First-principles data

Crystal; Symmetry; System; Method; Remark; Result; observed
Cu2ZnSiS4; Pmn21; -; AMSET without the carriers' screening of phonons (r2SCAN's bands fitted to HSE06's, with spin-orbit coupling); -; "μh (AMSET, 300 K) 40 cm² V⁻¹ s⁻¹; Seebeck coefficient calculated with AMSET at 300 K and a hole concentration of 10¹⁹ cm⁻³ 302 uV/K; second-best-axis μp at 300 K computed with AMSET 22 cm² V⁻¹ s⁻¹; inverse hole lifetime due to polar phonons in the impurity-free crystal at 300 K 44.2 per ps; relative contribution of polar optical phonons to hole scattering in the pure crystal at 300 K 96 %; AMSET electrical conductivity at 300 K for a hole concentration of 10¹⁹ cm⁻³ 30 S/cm"; -
AuCl₄K₅; C2/m; -; the Bethe-Salpeter equation for an X-ray absorption spectrum (on r2SCAN's bands); at one of Cl's 2 sites; BSE absorption cross-section at the first Cl K-edge peak 0.20 Mb; -
Fe₅Mn₃; Cmmm; -; r2SCAN+DMFT at 600 K with a fixed double counting, paramagnetic, from the conductivity under 0.5 eV; -; DMFT plasma frequency from the optical conductivity below 0.5 eV 5.15 eV; -
RuSiTa; Ima2; -; DFT (r2SCAN); -; heat of formation -0.68 eV per atom; -
lithium tungsten oxide (Li₂WO₄); Fd-3m; -; hybrid DFT (HSE06); -; V/N 10.9 Å^3/atom; Li2WO4 (C2/c): volume 10.36 Å³/atom (diffraction)
I₃RhTe₆; R-3c; -; derived from AMSET without the carriers' screening of phonons (r2SCAN's bands fitted to HSE06's, with spin-orbit coupling), and from the phonons' Boltzmann equation (r2SCAN+rVV10); -; peak p-type ZT at 600 K with the lattice thermal conductivity scaled from 300 K 1.224; -
Ag2NiF6; P21/c; temperature: 300; Boltzmann equation in r2SCAN; -; "mode-averaged phonon linewidth normalized by frequency at 300 K with the r2SCAN meta-GGA 5.6 %; fraction of the phonon thermal conductivity carried by interband tunneling at 300 K (r2SCAN BTE) 29.52 %"; -
MgNiMn3O8; R-3m; -; r2SCAN+U; -; "theoretical density 4.47 g/cm^3; decomposition energy ΔEd (compound minus competing phases) 43 meV/atom"; -
AgAlCdTe₃; Cc; -; an optimally tuned hybrid (PBE-based); -; "tuned fraction of short-range exact exchange 34.7 %; spread Ω of the Wannier function used in the optimal tuning 3.09 Å²"; -
BS₃Tb; Pna2₁; -; DFT (r2SCAN); -; "theoretical density 4.58 g/cm^3; decomposition energy ΔEd (compound minus competing phases) 15 meV/atom"; -
Pd₃S₂Tl₂; R-3m; -; r2SCAN+rVV10; -; "unscreened plasma frequency along a 2.95 eV; ωp,b 2.95 eV; ωp (E ∥ c) 2.76 eV; plasma frequency maximized over polarization directions 2.95 eV"; -
As₂OS₂; P4/nmm; -; HSE06+D3; -; calculated E_gap 0.00 eV; -
CdHgO₂; C2/m; -; r2SCAN+rVV10; -; "shear modulus of elasticity 23 GPa; modulus of elasticity 62 GPa"; -
Pd₃Rh₃Zr₂; Pmmm; -; DFT (r2SCAN); -; net spin moment 0.13 μB/atom; -
AgAlGeSe₄; I-4; -; DFT (r2SCAN); -; "theoretical density 4.88 g/cm^3; decomposition energy ΔEd (compound minus competing phases) -1 meV/atom; cohesive energy of the solid 3.48 eV per atom"; -
Au₃Ca₂Ga₂; Cmcm; -; r2SCAN, from the optical spectrum; -; free-carrier plasma energy 3.94 eV; -